1. CdIrF6 (R-3): TM magnetization M 0.12 μB/atom
2. TiCrPd4 (C2/m, no. 12): DFT (LDA) (remark: not the ground state) magnetization M 0.40 μB/atom
3. K2VBr6 (Fm-3m), spins alternating (001) planes: hybrid DFT (HSE06) magnetization M 0.00 μB/atom
4. Fe2NiSi (P4/mmm, no. 123): DFT-PBEsol magnetization M 1.03 μB/atom; vs expt.: Fe2NiSi (inverse Heusler, Hg2CuTi type, F-43m): saturation moment per atom = 1.025 μB (SQUID magnetometry)